[r²SCAN] Al4CuRh (P4/mcc, no. 124) (remark: without LO-TO splitting): highest phonon wavenumber at q = 0 (without LO–TO splitting) = 374 cm-1
[GGA-PBEsol] Al2Ga2InN5 (Cm, no. 8) (remark: without LO-TO splitting): highest phonon wavenumber at q = 0 (without LO–TO splitting) = 737 cm-1
[BEEF-vdW] VTe2 (P-3m1, no. 164) (remark: without LO-TO splitting): highest phonon wavenumber at q = 0 (without LO–TO splitting) = 259 cm-1
[GGA-PBEsol] ScCsGeBr6 (P312, no. 149), pressurized to 4 GPa (remark: without LO-TO splitting): highest phonon wavenumber at q = 0 (without LO–TO splitting) = 277 cm-1
[GGA-PBEsol] InGa3N4 (R3m, no. 160) (remark: without LO-TO splitting): highest phonon wavenumber at q = 0 (without LO–TO splitting) = 709 cm-1
[r²SCAN] Al2C3N6 (R-3c, no. 167) (remark: without LO-TO splitting): highest phonon wavenumber at q = 0 (without LO–TO splitting) = 2319 cm-1
[r²SCAN] Ga2S3 (Pbcn, no. 60) (remark: without LO-TO splitting): highest phonon wavenumber at q = 0 (without LO–TO splitting) = 399 cm-1; vs observed: Ga2S3 (Cc): highest zone-centre phonon 407 cm⁻¹ (powder, Raman scattering)
[HSE06] CdZnOS (P4/nmm) (remark: without LO-TO splitting): highest phonon wavenumber at q = 0 (without LO–TO splitting) = 601 cm-1
[HSE06] orthorhombic RuB2, [001]–[100] shear strain: +0.75% (remark: without LO-TO splitting): highest phonon wavenumber at q = 0 (without LO–TO splitting) = 855 cm-1
[SevenNet-0+D3(BJ) (machine-learned potential)] SiSSe (C2/m), -4.5% biaxial strain in the (001) plane, other dimensions held (remark: without LO-TO splitting): highest phonon wavenumber at q = 0 (without LO–TO splitting) = 593 cm-1
[r²SCAN] PtTiSi (Pnma, no. 62) (remark: without LO-TO splitting): highest phonon wavenumber at q = 0 (without LO–TO splitting) = 450 cm-1
[MACE-MPA-0 (machine-learned potential)] Cr4In (I4/m) (remark: without LO-TO splitting): highest phonon wavenumber at q = 0 (without LO–TO splitting) = 229 cm-1
[GGA-PBEsol] CoLi2Ba2O2Se2 (I4/mmm, no. 139) (remark: without LO-TO splitting): highest phonon wavenumber at q = 0 (without LO–TO splitting) = 435 cm-1
[rVV10] Al2Te5 (Cmc21, no. 36), +2% (001) biaxial strain (remark: without LO-TO splitting): highest phonon wavenumber at q = 0 (without LO–TO splitting) = 353 cm-1
[HSE12] NaTlTeBr4Cl2 (C2, no. 5) (remark: without LO-TO splitting): highest phonon wavenumber at q = 0 (without LO–TO splitting) = 253 cm-1
[r²SCAN] cubic perovskite FeSrO3 (Pm-3m, no. 221) (remark: without LO-TO splitting): highest phonon wavenumber at q = 0 (without LO–TO splitting) = 536 cm-1; vs observed: highest zone-centre phonon 559 cm⁻¹ (cubic perovskite, 300 K, far-infrared ellipsometry)